Within r2SCAN, the (100) face of B3NP2 (space group Imm2) (4.5 Å thick) is found to have an average nearest-neighbor distance of 1.657 Å, a slab thickness d between the centres of the outermost atoms of 3.461 Å and a shortest interatomic distance d_min of 1.443 Å.

C substituting for N in Ca2N (space group R-3m) (25% C) was studied in WC, where its DOS within ~0.4 eV of E_F equals 0.395 states/eV per atom.

Within PBEsol, neutral Sc on the Ru site in ScRuP (space group P-62m) (27-atom supercell) is found to have an average outward relaxation of the first-neighbor shell around the defect of 0.062 Å and a largest atomic shift in the host crystal of 0.240 Å.

The (111) face of Au (space group Im-3m) (3.7 Å thick) was studied in WC, where its DOS within ~0.2 eV of E_F equals 0.408 states/eV per atom.

Within PBEsol, the (110) surface of TiHfCN (space group P4/mmm) (4.4 Å film) is found to have a calculated band-gap energy of 0.00 eV.

A (100) slab of OsSb2 (≈9-Å-thick layer) was studied in PBEsol, where its a-axis lattice constant equals 3.205 Å, its unit-cell parameter b equals 6.691 Å, its average nearest-neighbor distance equals 2.569 Å and its thickness t measured between outermost atomic centres equals 8.248 Å.

Within PBE, a neutral B vacancy (site 2 of 2) in CoNiB2 (space group Amm2) (24-atom cell) is found to have a DOS within ~0.4 eV of E_F of 0.517 states/eV per atom.

LaGa2 (space group P6/mmm) was studied in PBE, where its DOS within ~0.2 eV of E_F equals 0.548 states/eV per atom and its average electron speed at the Fermi level equals 4.774 10⁵ m/s.

Within PBE+D3(BJ), Sb4SeSTe4 (space group Pm) is found to have an average interlayer distance d of 9.823 Å.

Cl incorporated on the Se sublattice (site 1 of 2) in 3R-GaSe (-1% (0001) epitaxial strain, dopant fraction 1/14) was studied in LDA (remark: doubtful: it includes the strain energy of another functional's geometry), where its substitution energy E_sub equals 0.69 eV.

AgCu6 (space group C2/m) was studied in r2SCAN, where its DOS within ~0.2 eV of E_F equals 0.280 states/eV per atom.

Experimentally, Au3Cu (Pm-3m) has a volume of 15.76 Å³/atom (diffraction). Within EAM (force field), L12-ordered Au3Cu is found to have a cell volume per atom of 15.3 A^3/atom.

Within r2SCAN, the (110) face of MnNiAlSi (space group F-43m) (8.0 Å thick) is found to have a DOS within ~0.2 eV of E_F of 0.619 states/eV per atom, a spin polarization ratio near the Fermi energy of -29.92 % and a largest on-site spin moment of 3.568 μ_B.

Within MACE-MPA-0 (machine-learned potential), a neutral Ga vacancy in In2GaP3 (space group P3m1) (under +0.5% of biaxial strain in the (0001) plane ({111} on the underlying cubic axes), 24-atom cell, from the pure elements) is found to have a formation energy E_f of 2.90 eV.

W incorporated on the Mo sublattice in 2H-MoSe2 (space group P63/mmc) (site fraction 1/8) was studied in r2SCAN+D3(BJ), where its a-axis lattice constant equals 3.302 Å, its cell parameter along the c axis equals 13.01 Å, its mean dopant-site bond length (CN = 6) equals 2.526 Å and its lattice volume change on a per-atom basis equals 0.047 %.

Within SCAN, a freestanding sheet of In5GaTe6 is found to have an EA of 3.78 eV.

CaCu4Pt (space group P-6m2) was studied in PBEsol, where its cell volume per atom equals 15.1 A^3/atom.

Within rSCAN, the (0001) face of Sc2O3 (space group P-3m1) (22.2 Å thick) is found to have an EA of 3.15 eV.

Within PBE+D3(BJ), a freestanding sheet of LuOBiS2 (space group P4/nmm) (1 layer thick) is found to have an ionisation energy of 4.89 eV.

When the (100) surface of Sn (I41/amd) is measured, the work function is 4.4 eV ((100) face). Within LDA, the (100) face of beta-Sn (17.5 Å thick) is found to have a work function Φ of 4.39 eV.

The (0001) surface of ilmenite NiTiO3 (space group R-3) (18.1 Å film) was studied in PBEsol (remark: not the ground state), where its magnetic moment equals 0.39 μB/atom.

Within MACE-MPA-0 (machine-learned potential), the (001) face of Hf2TiN3 (space group Immm) (14.0 Å thick) is found to have an E_surf of 2.46 J/m^2.

Ag incorporated on the Sr sublattice in cubic SrF2 (site fraction 1/8) was studied in r2SCAN, where its total spin moment m_s of the cell equals 1 μ_B and its largest on-site spin moment equals 0.624 μ_B.

The (10-10) surface of hcp Co (space group P63/mmc) (13.0 Å film) was studied in PW91, where its DOS within ~0.2 eV of E_F equals 0.938 states/eV per atom, its spin polarization ratio near the Fermi energy equals -66.08 % and its largest on-site spin moment equals 1.841 μ_B.